Computed values

Experimentally, CdTe (F-43m) at ambient pressure has a volume of 34.01 Å³/atom (diffraction). hexagonal CdTe (at 1 gigapascals) was studied in Stillinger-Weber (force field), where its volume equals 33.2 Å³/atom.
Al10CoMo (R-3, rhombohedral) (-1% uniaxial strain parallel to [1-100]) was studied in DFT (LDA), where its volume equals 14.5 Å³/atom.
Within DFT-PBEsol, ZrTiO4 (P2/c) is found to have a volume of 12.7 Å³/atom.
MnNa4SiF12 (R-3m, rhombohedral) was studied in MACE-MPA-0 (machine-learned potential), where its volume equals 13.0 Å³/atom.
Sr2ZrSnO6 (P4/mmm) was studied in DFT-PBE, where its volume equals 14.1 Å³/atom.
VLi8O6 (R-3, rhombohedral) was studied in PET-OMat-S (machine-learned potential), where its volume equals 8.4 Å³/atom.
CsYHf2O6 (P4/mmm) was studied in MACE-MPA-0 (machine-learned potential), where its volume equals 14.2 Å³/atom.
Within rigid-ion Morse (force field), SnZnO3 (C2/m, monoclinic) (at 1.5 gigapascals) is found to have a volume of 12.0 Å³/atom.
Within DFT-r2SCAN, NbTa2TiO8 (Immm, orthorhombic) (+2% uniaxial strain parallel to [100]) is found to have a volume of 11.6 Å³/atom.
Within PET-MAD-S 1.6 (machine-learned potential), AlAgTl4H8 (Cmmm, orthorhombic) is found to have a volume of 17.6 Å³/atom.
VZnO3 (Cmcm, orthorhombic) was studied in MACE-MPA-0 (machine-learned potential), where its volume equals 14.7 Å³/atom.
Within DFT-PBEsol, Mn4ZnCdO8 (F222, orthorhombic) ((001) biaxial strain, ε = +1.5%) is found to have a volume of 11.3 Å³/atom.
ZrHfGe2O8 (Cm, monoclinic) was studied in MACE-MPA-0 (machine-learned potential), where its volume equals 12.7 Å³/atom.
SnPbTe2 (P4/mmm, tetragonal) (+0.8% uniaxial strain parallel to [001]) was studied in DFT-PBEsol, where its volume equals 32.6 Å³/atom.
Measurements on unstrained Li2CdSiO4 (Pnma) find a volume of 11.11 Å³/atom (diffraction). Li2CdSiO4 (C2/m) (+1.2% biaxial strain in the (001) plane) was studied in DFT-PBEsol, where its volume equals 9.8 Å³/atom.
Ge3N4 (I-43d, cubic) (at 4 gigapascals) was studied in DFT-PBEsol, where its volume equals 11.0 Å³/atom.
Zr4CN3 (R-3m) was studied in DFT-PBEsol, where its volume equals 12.1 Å³/atom.
Within DFT-r2SCAN, Zr2Si4CGe5 (P3m1) is found to have a volume of 19.2 Å³/atom.
La2CdTe4 (I-42d) was studied in PET-MAD-S 1.6 (machine-learned potential), where its volume equals 32.5 Å³/atom.
In experiments on AlCu2Mn (Fm-3m), the volume is 13.17 Å³/atom (diffraction). L21 AlCu2Mn was studied in DFT-r2SCAN, where its volume equals 13.0 Å³/atom.
Within DFT-PBEsol, ordered W0.5Mo0.5O3 (P4/n, tetragonal) ((001) biaxial strain, ε = +1.2%) is found to have a volume of 13.7 Å³/atom.
As measured, unstrained MnBaO3 (P63cm) has a volume of 13.46 Å³/atom (diffraction). low-temperature 2H-MnBaO3 (-0.5% uniaxial strain parallel to [0001]) was studied in DFT-PBEsol, where its volume equals 13.6 Å³/atom.
K3TaO8 (I-42m) (-1.6% biaxial strain in the (001) plane) was studied in DFT-r2SCAN, where its volume equals 14.7 Å³/atom.
Within MACE-MPA-0 (machine-learned potential), NaBa4Bi3O (I4/mcm) (+1% uniaxial strain along [001]) is found to have a volume of 37.1 Å³/atom.
Within PET-OMat-S (machine-learned potential), Zn2SeTe (P3m1) is found to have a volume of 26.6 Å³/atom.
Within SevenNet-l3i5 (machine-learned potential), Sn2Fe3Mn3 (P-6m2, hexagonal) ((0001) biaxial strain, ε = -0.5%) is found to have a volume of 13.6 Å³/atom.
Within MACE-MPA-0 (machine-learned potential), SnCdS2 (P4/mmm) is found to have a volume of 22.9 Å³/atom.
Within DFT-PBE, CoRuTaTi (F-43m, cubic) (at 2 gigapascals) is found to have a volume of 14.6 Å³/atom.
Within DFT-PBEsol, Ni3Cu5 (Cm) (+0.75% biaxial strain in the (001) plane) is found to have a volume of 11.1 Å³/atom.
ordered In0.5Ga0.5Se (P-3m1, trigonal) was studied in PET-OMat-S+D3(BJ) (machine-learned potential), where its volume equals 27.0 Å³/atom.
TaZrHf2O8 (Pmm2, orthorhombic) ((001) biaxial strain, ε = +1%) was studied in DFT-PBE, where its volume equals 11.3 Å³/atom.
Within DFT-PBEsol, Ba4As3 (I-43d, cubic) is found to have a volume of 33.9 Å³/atom.